[DFT (r2SCAN)] ordered Ge₀.₇₅Si₀.₂₅ (I4̄2d): calculated minimum direct band gap = 0.91 eV
[r2SCAN0] LuHoF₆ (Fm3̄m) (remark: 4f levels left out): calculated minimum direct band gap = 10.36 eV
[DFT (r2SCAN)] InP₄N₆ (C2/m): calculated minimum direct band gap = 3.02 eV
[r2SCANh] Bi₂O₃ (Pnma): calculated minimum direct band gap = 3.07 eV, calculated fundamental gap including spin–orbit effects = 2.78 eV, calculated density = 9.30 g cm⁻³, E_hull (compound itself excluded from the hull) = 56 meV atom⁻¹; vs measured: Bi2O3 (monoclinic alpha (JCPDS 71-2274), P21/c): band gap = 2.79 eV (powder, UV-vis diffuse reflectance); Bi2O3 (α (bismite), P21/c): density = 9.371 g/cm³ (X-ray); Bi2O3 (β, tetragonal, P-421c): band gap = 2.58 eV
[hybrid DFT (HSE06)] AlCuGe₂P₄ (I4̄): calculated minimum direct band gap = 1.67 eV
[hybrid DFT (HSE06)] MoO₃ (P2₁2₁2₁): calculated minimum direct band gap = 2.97 eV; vs measured: MoO3 (orthorhombic alpha-MoO3, Pnma): smallest direct gap = 3.2 eV (nanostructure, diffuse reflectance spectroscopy)
[hybrid DFT (HSE06)] Cu₄TlRbCs₂Ge₄Se₁₂ (P4cc): calculated minimum direct band gap = 2.25 eV, calculated density = 4.60 g cm⁻³, E_hull (compound itself excluded from the hull) = 31 meV atom⁻¹
[DFT (r2SCAN)] AlIn₂N₃ (Cmc2₁): calculated minimum direct band gap = 1.36 eV